According to hybrid DFT (HSE06), HgGa$_4$Sb$_4$Te [Imm2] has a calculated least direct gap of 0.61 eV and a calculated band gap with spin-orbit coupling of 0.36 eV.
At the DFT (r2SCAN) level, interstitial Cl in Hf3ZnN [Cmcm] shows a binding energy of one added Cl atom of -1.53 eV, a volume that one added Cl atom takes up of 19.1 Å³ and a change of the cell's net moment with one Cl atom added of 0.00 μB.
At the HSEsol level, Mg$_2$Ge$_3$O$_8$ [P4$_3$32] shows a net moment of 0.0 μB per atom.
According to r2SCAN+rVV10, HgCd7Te8 [F-43m] has a volume of 35 Å³ per atom.
According to r2SCAN+rVV10, the (111) surface of Ta6ReAu [Pm-3] has a surface energy of 3.1 J/m².
According to hybrid DFT (HSE06), Ca$_2$CdP$_2$ [Cmc2$_1$] has a calculated least direct gap of 2.05 eV and a calculated band gap with spin-orbit coupling of 2.01 eV. Experiment gives Ca2CdP2 (Cmc21) an optical gap of 1.98 eV (at an unstated temperature, by optical measurements).
At the r2SCAN+U+rVV10 level, krautite (MnHAsO$_4$·H$_2$O) shows a net moment of 0.0 μB per atom.
According to DFT (r2SCAN), Sc$_3$Mo$_2$Si$_3$ [P6$_3$/mcm] has a density of 5.07 g/cm³, an energy above competing phases of 21 meV/atom, a cohesive energy of 5.37 eV/atom and a states at Fermi level of 0.46 per eV per atom.
At the DFT (r2SCAN) level, Ti$_7$WAl$_{24}$ [P4/mmm] shows a volume of 16 Å³ per atom.
At the hybrid DFT (HSE06) level, Sr$_6$ZrO$_8$ [Fm$\bar{3}$m] shows a calculated least direct gap of 5.39 eV and a calculated band gap with spin-orbit coupling of 5.36 eV.
According to r2SCAN+rVV10, Cd$_2$AuGaSe$_2$S$_2$ [Cm] has an energy of formation of -0.5 eV per atom.
According to r2SCAN+rVV10, Al2GeTe [I-42d] has a share of the equilibrium shape on {001} of 0.0 %.
At the DFT (r2SCAN) level, Li$_4$Co$_3$Ti$_3$Nb$_2$O$_{16}$ [Cm] shows a density of 4.47 g/cm³, an energy above competing phases of 35 meV/atom and a cohesive energy of 5.87 eV/atom.
According to DFT (r2SCAN), the (10-13) surface of Ti6ZnGa [P-6m2] has a surface energy of 1.6 J/m².
At the DFT (r2SCAN) level, cubic sodium sulphide shows an energy of formation of -1.3 eV per atom. In the lab, Na2S (Fm-3m) shows a formation enthalpy of -1.3 eV/atom (291 K).
According to r2SCAN+U, MgMo$_2$O$_5$ [Cmcm] has a net moment of 0.0 μB per atom.
According to DFT (r2SCAN), DyPdCd$_2$ [Cmcm] has an energy of formation of -0.6 eV per atom.
According to r2SCAN, against HSE06's band edges, a H interstitial (H$_{\mathrm{i}}$) in tin(IV) sulfide [Fd$\bar{3}$m] has a defect's acceptor level, above the valence-band top of 2.06 eV and a formation energy of interstitial H⁺ at the valence-band top of -0.53 eV.
At the DFT (r2SCAN) level, Li2CaO2 [P-3m1] shows a shear modulus of 75 GPa and a Young's modulus of 180 GPa.
According to r2SCAN+rVV10, NaIn$_7$Te$_4$Se$_{16}$ [I$\bar{4}$] has a volume of 28 Å³ per atom.
At the DFT (r2SCAN) level, Sc$_4$NiZn [F$\bar{4}$3m] shows a density of 4.28 g/cm³, an energy above competing phases of 9 meV/atom, a cohesive energy of 4.01 eV/atom and a states at Fermi level of 1.24 per eV per atom.
At the r2SCAN+rVV10 level, Mn$_2$Ga$_2$S$_5$ [P$\bar{3}$m1] shows a volume of 20 Å³ per atom.
At the DFT (r2SCAN) level, Y7NbSi8O28 [P1] (remark: the magnetic order is undecided) shows a net moment of 0.0 μB per atom.
According to r2SCAN+rVV10, LuTa$_3$O$_9$ [P2$_1$/m] has a volume of 12 Å³ per atom.
At the DFT (r2SCAN) level, a neutral N-site vacancy (V$_{\mathrm{N}}$) in Sr$_2$PtN$_2$ [I4/mmm] shows a change of the net moment by a vacancy of 3 μB.
At the DFT (r2SCAN) level, the Ca$_2$Pd$_3$Cu (10$\bar{1}$1) surface [R$\bar{3}$m] shows a surface energy of 1.2 J/m².
At the r2SCAN+rVV10 level, the ScTi (100) surface [Pbcm] shows a surface energy of 1.1 J/m².
According to r2SCAN+U ΔSCF, scaled to measurement, SrAlSiN$_3$ [Pmc2$_1$] has an estimated energy of Ce³⁺'s lowest 4f-5d absorption of 2.68 eV.
At the DFT (LDA) level, the ZnTi$_4$N$_3$ (10$\bar{1}$1) surface [P6$_3$/mmc] shows a surface energy of 2.2 J/m².
At the DFT (r2SCAN) level, ullmannite-type NiSbSe shows a shear modulus of 54 GPa and a Young's modulus of 135 GPa.
According to DFT (r2SCAN), Cu7Ag [Pmmm] has a bulk modulus of 151 GPa.
At the DFT (r2SCAN) level, thoreaulite (SnTa$_2$O$_6$) shows an energy of formation of -2.7 eV per atom.